Calculated properties

Hf3Zr2 [No. 12], (001) face, 14.5 Å film
functional: DFT-LDA
vacuum work function: 3.32 eV

MoCrC2 [No. 164], (10-10) face, 4.9 Å film
functional: rev-vdW-DF2
remark: doubtful
vacuum work function: 4.82 eV

MoCoNiCu [No. 119], (100) face, 5.4 Å film
functional: GGA-PBE
vacuum work function: 4.65 eV

K [Im-3m], (111) surface, 7.6 Å film
functional: RPBE
vacuum work function: 2.16 eV
experiment: K (Im-3m): work function 2.3 eV

Na2Au [No. 140], (101) face, 11.0 Å film
functional: GGA-PBEsol
vacuum work function: 2.86 eV

Nb2CrMnP2 [No. 31], (100) face, 5.3 Å film
functional: GGA-PBEsol
vacuum work function: 4.33 eV

VRuSi [No. 216], (110) face, 4.0 Å film
functional: GGA-PBEsol
vacuum work function: 4.37 eV

TiMoSe4 [No. 51], atomically thin sheet, 1 layer
functional: PBE+D3(BJ)
vacuum work function: 5.55 eV

BaAu2PbO4 [No. 12], (010) face, 9.5 Å film
functional: revPBE
remark: doubtful
vacuum work function: 4.22 eV

PdNiSi2 [No. 4], (001) face, 13.9 Å film
functional: r2SCAN meta-GGA
vacuum work function: 4.73 eV

nickel, (111) face, 10.0 Å film
functional: r2SCAN meta-GGA
vacuum work function: 4.87 eV
experiment: work function 5.4 eV (single crystal, (111) face, photoemission)

PdTa2Se5, Vac_Pd^{×} defect in a sheet, 32-atom cell
functional: r2SCAN meta-GGA
vacuum work function: 5.27 eV